First-principles data

GW (G₀W₀@PBE) predicts that antifluorite Li2O has a calculated VBM–CBM gap of 7.35 eV. When it is measured, the optical gap is 6.6 eV (optical absorption). MS-PBEl gives PdB2SiO6 (R-3) (remark: doubtful: a missing or small moment may come from starting with too little spin, or none) a calculated VBM–CBM gap of 0.00 eV. HSE06+D3 gives CO2-III (Cmce) (at 6 GPa) (remark: doubtful: two programs disagree under rVV10) a calculated VBM–CBM gap of 8.40 eV. DFT-HSE06 gives Ni2BiCuIn8 (P422) a calculated VBM–CBM gap of 0.00 eV. DFT-PBEsol predicts that TiRu3 (I4/mmm) (lattice fixed to that of TiAl3) has a calculated VBM–CBM gap of 0.00 eV. DFT-r2SCAN gives Mo5Cr (C2/m) (-1% [010] uniaxial strain) a calculated VBM–CBM gap of 0.00 eV. HSE06@PBE gives Al2TaNbO8 (Cm) (-2% biaxial strain in the (100) plane) a calculated VBM–CBM gap of 5.80 eV. DFT-HSE06 gives Sr2AuGa (Amm2) a calculated VBM–CBM gap of 0.00 eV. rMGGAC predicts that NCl (Fm-3m) has a calculated VBM–CBM gap of 0.00 eV. DFT-HSE06 predicts that Cu2MnGeS4 (I-42m) has a calculated VBM–CBM gap of 1.66 eV. Experimentally, Cu2MnGeS4 (orthorhombic wurtz-stannite, Pmn21) has a band gap of 2.21 eV (powder, diffuse reflectance UV-vis-NIR). HSEsol predicts that Cd3Hg2ZnSe6 (P3m1) has a calculated VBM–CBM gap of 0.64 eV. r2SCAN+rVV10 gives C3S8 (P-1) (under an applied pressure of 4.5 GPa) a calculated VBM–CBM gap of 1.09 eV. PBEsol+SOC predicts that GdIn4 (P21/m) has a calculated VBM–CBM gap of 0.00 eV. DFT-HSE06 gives ordered Nb3Al0.5In0.5 (Pm-3) a calculated VBM–CBM gap of 0.00 eV. DFT-HSE06 gives NiAgGe2 (P21/m) a calculated VBM–CBM gap of 0.00 eV. DFT-HSE06 predicts that Al2Te3 (I41md) has a calculated VBM–CBM gap of 2.45 eV. Measurements on Al2Te3 (phase not stated) find a band gap of 2.4 eV.